Computed values

When ordered Hg₀.₅Cd₀.₅S₀.₅Te₀.₅ in R3m, #160 (-1% biaxial strain in the (0001) plane) is calculated with SG4 (remark: without LO-TO splitting), the highest zone-center phonon frequency is 259 cm-1.

We ran TPSSh on Sc₂Te₃ in Fddd, #70 (at 2 GPa) and found that its theoretical band gap is 0.32 eV.

When Pt₃Nb in Pm3̄m, #221 is calculated with DFT-HSE06, the density of states within about 0.2 eV of the Fermi level is 1.078 states/eV per atom, the mean Fermi velocity is 3.127 10⁵ m/s, the shear modulus (Hill average) is 65.51 GPa, the Young's modulus (Hill average) is 182.1 GPa, the elastic constant C11 is 368.8 GPa and the elastic constant C12 is 230.2 GPa.

When Au₂CaSe₂ in P3̄m1, #164 is calculated with DFT-r2SCAN, the volume is 24.5 Å³/atom.

When C4H6N6O3 in C2/c is calculated with r2SCAN+rVV10, the volume is 9.2 Å³/atom. Measurements on it find a volume of 9.76 Å³/atom (100 K, diffraction).

We ran PET-OMat-S (machine-learned potential) on MgY2Ni4Sn3 in P-4m2 and found that its lowest optical phonon at the zone centre (negative if imaginary) is -38.78 cm⁻¹.

We ran DFT-HSE06 on Heusler Pd₂YSb and found that its volume is 19.3 Å³/atom.

When SnCoCuAg in Pmmm, #47 (+1.5% shear strain between [010] and [100]) is calculated with SG4 (remark: without LO-TO splitting), the highest zone-center phonon frequency is 222 cm-1.